With DFT-LDA, we obtain for ordered InP0.5As0.5 (010) [No. 8] (d_slab = 8.5 Å) an IP of 5.19 eV.

With r2SCAN+SOC, we obtain for the (001) surface of YZr5Zn6 [Immm] (21.2 Å film) a work function of 4.14 eV.

With DFT (PBEsol), we obtain for NbMo2Al8 [C2/m] (remark: without LO-TO splitting) a highest Γ-point phonon frequency of 383 cm-1.

Calculations on CoBiS2 [No. 12] with DFT (PBEsol) yield a volume per atom of 19.2 Å3/atom.

With DFT (r2SCAN), we obtain for a neutral missing Pt atom (v_{Pt}) (next to 2 Ni, 8 Pt and 2 Zn) in Pt6NiZn2 [No. 69] (supercell size: 27 atoms) (remark: doubtful: the cells may be in different spin or electronic states, so their differences needn't come from the stated change) a mean density of states in a window of roughly ±0.4 eV centred on EF of 0.641 states/eV per atom and a net μ_spin per cell of 4.287 μ_B.

With N12, we obtain for Mo substituting for Mg in antifluorite Mg2Ge [Fm-3m] (1 in 32) (remark: doubtful) a net μ_spin per cell of 0.222 μ_B and a largest on-site spin moment of 0.253 μ_B.

With r2SCAN+D3(BJ), we obtain for Cl replacing S (Cl_{S}) in In6Se5S [No. 156] (site fraction 1/4) (remark: doubtful: the moment doesn't fit the electron count, so bands are partly filled on this k-mesh) a net μ_spin per cell of 0.556 μ_B and a largest on-site spin moment of 0.054 μ_B.

When Rb4OBr2 (I4/mmm) is measured, the volume is 36.52 Å³/atom (diffraction). With MACE-MPA-0 (machine-learned potential), we obtain for Rb4OBr2 [No. 139] a volume per atom of 37.7 Å3/atom.

Calculations on Ru10CuRh5Pt4 [No. 156] (dopants on mutually distant sites) with DFT (r2SCAN) yield a cell length a of 5.432 Å, a unit-cell edge length c of 21.73 Å and a minimum Cu–Cu separation of 7.327 Å.

Calculations on Ta3W2Al6 [No. 65] with DFT (r2SCAN) yield a mean density of states in a window of roughly ±0.4 eV centred on EF of 0.451 states/eV per atom.

With DFT (r2SCAN), we obtain for CrMn2C [No. 63] (remark: without LO-TO splitting) a highest Γ-point phonon frequency of 662 cm-1.

Calculations on a neutral missing Ca atom (v_{Ca}) (13-fold site) in Ca3Pd2Ag [No. 123] (supercell size: 24 atoms) with DFT (r2SCAN) yield an avg. 1NN radial relaxation around the defect (+ outward, − inward) of -0.123 Å and a maximum displacement of a host atom from its unrelaxed position of 0.800 Å.

Calculations on Ge replacing P (Ge_{P}) (8-fold site) in Sr3Cd2P4 [No. 12] (site fraction 1/16) with HSEsol yield a theoretical gap between the highest occupied and lowest unoccupied levels of 0.000 eV.

Calculations on Li substituting for Ag in AgCu6 [I4/mmm] (1 in 5) with hybrid DFT (HSE06) yield a substitution energy E_sub of -0.66 eV.

With hybrid DFT (HSE06), we obtain for BaV3O8 [No. 11] (remark: doubtful) a theoretical largest energy gap near the Fermi level of 2.984 eV.

With DFT (r2SCAN), we obtain for neutral interstitial Ga (Ga_{i}) in In6GaSb7 [No. 1] (28-atom cell, chemical potentials of the pure elements) (remark: doubtful) a ΔEf of 1.52 eV.

With BEEF-vdW, we obtain for RuPdGa2 [No. 225] (remark: doubtful: it includes the strain energy of another functional's geometry) a formation energy of -0.40 eV per atom.

With DFT (r2SCAN), we obtain for LaIrSb [No. 189] an elastic stiffness coefficient c33 of 156.6 GPa, an elastic stiffness coefficient c44 of 47.76 GPa, a νH of 0.365, a vL (polycrystal) of 3.778 km s⁻¹, a transverse sound velocity vt of the polycrystalline aggregate of 1.742 km s⁻¹ and a Debye temperature from elastic constants of 204.9 K.

Calculations on Mo replacing vanadium (Mo_{V}) in HfV6Ge6 [No. 191] (site fraction 1/18) with MACE-MPA-0 (machine-learned potential) yield a substitution energy E_sub of 0.60 eV.

As measured, undoped SiO2 (hexagonal, P3121) has a band gap of 8.9 eV (direct). With GW (G0W0 from r2SCAN), we obtain for Se substituting for O (site 8 of 8) in SiO2 [P1] (1 in 40) a theoretical largest energy gap near the Fermi level of 7.643 eV and a theoretical gap between the highest occupied and lowest unoccupied levels of 7.643 eV.

With hybrid DFT (HSE06), we obtain for Zr2Sn [No. 62] a mean density of states in a window of roughly ±0.4 eV centred on EF of 0.644 states/eV per atom.

Experiment gives Mn3Ge (hexagonal, breathing kagome, P63/mmc) an ordered moment of 2.2 μB (for Mn, 10 K, polarized neutron diffraction). With hybrid DFT (HSE06), we obtain for Mn3Ge [No. 221] a mean density of states in a window of roughly ±0.4 eV centred on EF of 0.410 states/eV per atom, a spin polarisation near the Fermi level of -43.11 % and a largest on-site spin moment of 3.283 μ_B.

With DD-RSH-CAM, we obtain for a neutral missing K atom (v_{K}) (9-fold site) in K7NbAs4 [No. 31] (supercell size: 24 atoms) a net μ_spin per cell of 1 μ_B and a largest on-site spin moment of 0.225 μ_B.

Calculations on a neutral Te vacancy in a sheet of InGaSTe (36-atom cell) with SOGGA (remark: doubtful) yield an IP of 5.64 eV.

Calculations on Si replacing Zn (Si_{Zn}) in Ti2ZnN MAX phase (site fraction 1/8) with hybrid DFT (HSE06) yield a mean density of states in a window of roughly ±0.4 eV centred on EF of 0.318 states/eV per atom.

With DFT (PBEsol), we obtain for Ge replacing Al (Ge_{Al}) in Y2Pt3Al [No. 194] (Ge doping level: 25%) a mean density of states in a window of roughly ±0.4 eV centred on EF of 0.474 states/eV per atom.

With DFT (PBEsol), we obtain for a neutral missing Sn atom (v_{Sn}) (site 1 of 4) in a sheet of ordered Mg0.5Zn0.5Sn2O3 (supercell size: 36 atoms) (remark: doubtful) an IP of 4.98 eV.

Measurements on CdSe (P63mc) find a bulk modulus of 53 GPa. With Stillinger-Weber (force field), we obtain for cadmium(II) selenide [No. 136] a bulk elastic modulus of 51 GPa.

Calculations on Pt5Pd3 (110) [No. 123] (d_slab = 5.9 Å) with hybrid DFT (HSE06) yield a work function of 5.51 eV.

With DFT-LDA, we obtain for S substituting for Se in MgCu2SnSe4 [P-42m] (1 in 16) (remark: doubtful: the average over energy may be far from the value at the Fermi level itself, and can even change the other way) a mean density of states in a window of roughly ±0.4 eV centred on EF of 0.231 states/eV per atom.

With r2SCAN+D3(BJ)-ATM, we obtain for MgLaSc2Pd4 (11-20) [No. 166] (d_slab = 6.8 Å) (remark: doubtful: it includes the strain energy of another functional's geometry) a surface energy γ of 1.38 J/m².

Calculations on ordered SiS1.5Se0.5 [No. 8] with PBE0 yield a theoretical largest energy gap near the Fermi level of 4.508 eV and a theoretical gap between the highest occupied and lowest unoccupied levels of 4.508 eV.